formula & space group & case & theory & remark & result & expt. \\
\hline
Hf2Zr3Ti3Si8 & Pmm2 & - & DFT (PBEsol) & - & formation energy -0.58 eV/atom & - \\
ZrGeO$_4$ & I-4m2, No. 119 & at 8 GPa & DFT (r2SCAN) & - & electron effective mass 0.60 m_e & - \\
rhombohedral LaFeO$_3$ & - & - & WC & - & magnetic moment 0.68 μB/atom & LaFeO3 (orthorhombic perovskite, Pnma): saturation moment per atom 0.0088 μB (single crystal, in a saturating field, weak ferromagnetic moment of canted antiferromagnet) \\
face-centered cubic Er & - & - & LDA (VWN) & not the ground state & magnetic moment 2.24 μB/atom & Er (P63/mmc): saturation moment per atom 9.1 μB (low-temperature saturation magnetization) \\